compound; symmetry; case; theory; remark; result; experiment
ordered WSe1.25Te0.75; P3m1, trigonal; P_Se (site 2 of 5), 20% P; PBE+D3(BJ); -; "lattice constant a 3.358 Å; c-axis length 25.94 Å; avg. dopant–NN distance (3 neighbors) 2.396 Å; per-atom volume change ΔV/V_0 -1.401 %"; -
InGa2Al3P6; Cm; neutral In-on-Ga antisite (site 2 of 2), 36-atom cell; HSE06@PBE; -; "theoretical largest energy gap near the Fermi level 2.150 eV; theoretical electronic gap between occupied and empty levels 2.150 eV"; -
ordered MgAl0.5In0.5; P2/m, monoclinic; Al_i×, 32-atom cell; PBEsol; -; mean density of states in a window of roughly ±0.4 eV centred on E_F 0.393 states/eV per atom; -
SnGeSi2O8; P1, triclinic; -; PBE; -; heat of formation -2.1 eV per atom; -
tetragonal sodium thiophosphate; -; -; PBE+D3; -; atomic volume 21 Å^3/atom; volume 21.44 Å³/atom (300 K, diffraction)
MgSiSb2; Pna2_1, orthorhombic; (0 1 0)-oriented surface, 9.0 Å film; HSE06@PBE; -; valence band maximum below the vacuum level 5.2 eV; -
ordered Ta0.5Nb0.5As; Imm2, orthorhombic; -; PBEsol; doubtful: it includes the strain energy of another functional's geometry; heat of formation -0.6 eV per atom; -
Hf2Zr2Ni7Ge6; Fmmm, orthorhombic; -; PBE; -; theoretical E_gap 0.0 eV; -
ScZnInO4; R3m; -; MACE-MPA-0 (machine-learned potential); -; compression modulus 135 GPa; -
BaInBO3F2; P-62c, hexagonal; V_In×, 48-atom cell; PBE0@PBE; -; "theoretical largest energy gap near the Fermi level 3.280 eV; theoretical electronic gap between occupied and empty levels 2.406 eV; net spin magnetic moment per cell 2.984 Bohr magnetons; maximum local spin moment 0.368 Bohr magnetons"; -
PtPdF8; C2, monoclinic; (1 0 0)-oriented surface, 6.7 Å film; PBE; -; "mean distance to the closest neighbouring atom 1.915 Å; extent of the slab's atomic coordinates along the surface normal 6.213 Å; shortest interatomic distance 1.878 Å"; -
AlIn2BN4; Cm, monoclinic; -; optB88-vdW; doubtful: the cell and its end members may not have kept one structure; formation energy referenced to the Cm phases of AlInN2 and InBN2 38.93 meV atom⁻¹; -
Sc8AlGaN10; P-1, triclinic; -; SevenNet-0 (machine-learned potential); -; "transverse wave speed c_T in a polycrystalline solid 4.928 km s⁻¹; elastic Debye temperature θ_D 734.2 K"; -
ordered GaP0.25As0.75; I-42m, tetragonal; V_P×, 32-atom cell, from the pure elements; PBE; -; energy of formation 3.0 eV; -
Y2ScInAlN5; Imm2, orthorhombic; -; SevenNet-l3i5 (machine-learned potential); -; atomic volume 13 Å^3/atom; -
tetragonal NaNbO3; P4/mbm; -; PBEsol; -; atomic volume 12 Å^3/atom; NaNbO3 (Pbcm): volume 11.88 Å³/atom (diffraction)
Y6TaNbO14; C2/m; -; PBEsol; doubtful: the cell and its end members may not have kept one structure; formation energy referenced to the Cmcm phases of Y3TaO7 and Y3NbO7 0.015 meV atom⁻¹; -
BaSrTi2O6; I4mm; -; SevenNet-0 (machine-learned potential); doubtful: the cell and its end members may not have kept one structure; formation energy referenced to the P4mm phases of BaTiO3 and SrTiO3 9.231 meV atom⁻¹; -
zincblende aluminum phosphide; -; (1 1 0)-oriented surface, 9.7 Å film; HSEsol; -; electron affinity χ 4.6 eV; -
HfVO4; Pmn21; neutral V-on-Hf antisite, 24-atom cell; PBEsol+U; -; "net spin magnetic moment per cell 5 Bohr magnetons; maximum local spin moment 1.683 Bohr magnetons"; -
ordered CdS0.5Se0.5; R-3m, rhombohedral; (11-20)-oriented surface, 7.9 Å film; SevenNet-l3i5 (machine-learned potential); -; E_surf 0.4 J m-2; -
hexagonal-diamond Ge; P63/mmc; (11-20) surface, 6.0 Å film, hydrogen-capped; HSE06; -; theoretical E_gap 2.7 eV; -
SnPb3O4; I4mm, tetragonal; sheet, 3 layers; PBE0@PBE; doubtful; valence band maximum below the vacuum level 4.0 eV; -
B1 calcium oxide; -; (0 0 1)-oriented surface, 14.2 Å film; PBE+D4; doubtful: it includes the strain energy of another functional's geometry; E_surf 0.8 J m-2; CaO (Fm-3m): mean surface energy 1.31 J/m² (298 K, surface enthalpy)